cubic ordered Hg0.75Cd0.25S (No. 215), in the unit cell of Hg3ZnS4 by optB86b-vdW → calculated E_gap 0.0 eV
hexagonal MoCu2 (No. 191) by DFT-HSE06 → incompressibility 192 GPa
tetragonal RbCaSb (No. 129) by DFT (LDA) → average volume per atom 38 Å³/atom
monoclinic K2CaZrS4 (No. 10) by Hartree-Fock → calculated E_gap 8.4 eV
tetragonal AgHg2GaTe4 (No. 121), biaxially strained by +1.2% in the (001) plane by r2SCAN+D3(BJ)-ATM+SOC → ΔE vs. the undeformed cell 1.176 meV/atom, ⟨σ∥⟩ (tension positive) 0.483 GPa
monoclinic Ga3P2Sb (No. 8) by r2SCAN+SOC → formation enthalpy -0.4 eV/atom
tetragonal SrGaAlS4 (No. 125) by PET-MAD-S 1.6 (machine-learned potential) → incompressibility 39 GPa
rhombohedral chromium sesquiselenide (No. 167) by DFT-r2SCAN → average volume per atom 20 Å³/atom; vs measured: Cr2Se3 (R-3): volume 19.49 Å³/atom (diffraction)
NiBi2 (C2/m), at 1.5 GPa by DFT (LDA) → calculated E_gap 0.0 eV
orthorhombic TaVPt6 (No. 65) by PBEsol+DMFT → long-time d-shell moment in the paramagnet (maximum over sites) 0.707 μ_B, highest instantaneous on-site magnetic moment of the d electrons 2.001 μ_B, quasiparticle mass enhancement 1.347
chalcopyrite CuGaSe2 (I-42d), +0.5% biaxial strain in the (100) plane by DFT-r2SCAN (remark: without LO-TO splitting) → highest-frequency Γ mode without LO–TO splitting 244 1/cm; vs measured: unstrained CuGaSe2 (chalcopyrite, I-42d): highest zone-centre phonon 273 cm⁻¹ (single crystal, E mode, Raman)
rhombohedral Al7P2As3Sb2 (No. 160), biaxially strained by +3% in the (10-10) plane by DFT-r2SCAN → lowest zone-center optical phonon frequency (negative if imaginary) 37.79 1/cm
hexagonal Ti5C2N3 (No. 187) by DFT-PBEsol → lowest zone-center optical phonon frequency (negative if imaginary) 25.83 1/cm
orthorhombic ScZr3 (No. 25), in the unit cell of YZr3 by rMS-RPBEl (remark: doubtful: the average over energy may be far from the value at the Fermi level itself, and can even change the other way) → electronic density of states near the Fermi level (within about 0.2 eV) 0.967 states/eV per atom, mean carrier speed at the Fermi energy 2.445 10⁵ m/s
hexagonal CaAgP (No. 194) by DFT-r2SCAN → theoretical density 4.753 g cm⁻³, average nearest-neighbour interatomic distance 2.716 Å, lattice parameter a 4.323 Å, c-axis lattice parameter 7.724 Å, average Ag-site bond length (3 nearest neighbors) 2.496 Å
Cu5Ag (F-43m) by MS-B86bl → electronic density of states near the Fermi level (within about 0.2 eV) 0.327 states/eV per atom
tetragonal germanium disulphide (No. 137), under +1.2% shear between [100] and [001] by mTASK → calculated E_gap 2.6 eV; vs measured: unstrained GeS2 (phase not stated): band gap 3.4 eV
tetragonal HfRu2Sb (No. 123) by DFT-HSE06 → electronic density of states near the Fermi level (within about 0.2 eV) 0.256 states/eV per atom, mean carrier speed at the Fermi energy 5.710 10⁵ m/s
Sr6Ir3Zn2Cd (Cm) by MACE-MPA-0 (machine-learned potential) → Hill-averaged shear modulus GH 10.94 GPa, polycrystalline Young's modulus (Hill) 28.39 GPa, largest normal-mode wavenumber at the simulation cell's Brillouin-zone center 203.9 1/cm, ΔH_mix relative to Sr2IrZn (R3m) and Sr2IrCd (R3m) 0.107 meV/atom, Poisson's ratio (Voigt–Reuss–Hill average) 0.297, longitudinal sound speed in the polycrystalline material 2.634 km/s
monoclinic Rb5TlC2O6F2 (No. 6) by DFT-r2SCAN → formation enthalpy -2.0 eV/atom
tetragonal MnCu (No. 123) by PBEsol+SOC → electronic density of states near the Fermi level (within about 0.4 eV) 0.738 states/eV per atom, highest spin moment of any atom 2.923 μ_B, maximum on-site orbital magnetic moment (absolute value) 0.019 μ_B
triclinic ordered Hg0.2Zn0.8Te0.6S0.4 (No. 1) by DD-r2SCANH+SOC → calculated E_gap 1.9 eV
tetragonal NbGa3 (No. 139), uniaxial ε_[001] = +1.6%, ε⊥ = 0 by PBEsol+SOC → electronic density of states near the Fermi level (within about 0.2 eV) 0.169 states/eV per atom, mean carrier speed at the Fermi energy 3.376 10⁵ m/s
NiPdAg2O4 (P2/m) by DFT-HSE06 (remark: doubtful: the cell and its end members may not have kept one structure) → ΔH_mix relative to PdAgO2 (P2/m) and NiAgO2 (P2/m) 1.736 meV/atom
tetragonal Pt2NiRu5 (No. 139) by DFT-PBEsol → lowest zone-center optical phonon frequency (negative if imaginary) 103.1 1/cm
Zn2VO4 (C2/m) by MACE-MPA-0 (machine-learned potential) → incompressibility 137 GPa
tetragonal CuZn2AlSe4 (No. 121) by DFT-PBEsol → harmonic mean of the directional hole effective masses 0.286 m₀, Hill-averaged shear modulus GH 29.31 GPa, polycrystalline Young's modulus (Hill) 77.01 GPa, elastic constant C11 93.26 GPa, elastic constant C12 56.00 GPa
rhombohedral In2SnS (No. 166) by HSE03 → average volume per atom 25 Å³/atom
tetragonal SrMgAg (No. 129) by DFT-r2SCAN → electronic density of states near the Fermi level (within about 0.2 eV) 0.620 states/eV per atom, intraband plasma frequency ωp (isotropic average) 5.072 eV, in-plane Drude plasma frequency 5.719 eV, free-carrier plasma energy in the c direction 3.428 eV, orientation-averaged ρλ product 13.67 10⁻¹⁶ Ω m², basal-plane ρλ 11.06 10⁻¹⁶ Ω m²
tetragonal ordered Ta2Si0.25Ge0.75 (No. 89) by DFT-r2SCAN → theoretical density 14.16 g cm⁻³, average nearest-neighbour interatomic distance 2.615 Å, lattice parameter a 6.193 Å, c-axis lattice parameter 5.179 Å, average Ta-site bond length (5 nearest neighbors) 2.694 Å
wurtzite magnesium selenide by DFT-PBEsol → average volume per atom 26 Å³/atom
triclinic Ti4CoIrAl4 (No. 2) by DFT-r2SCAN → calculated E_gap 0.0 eV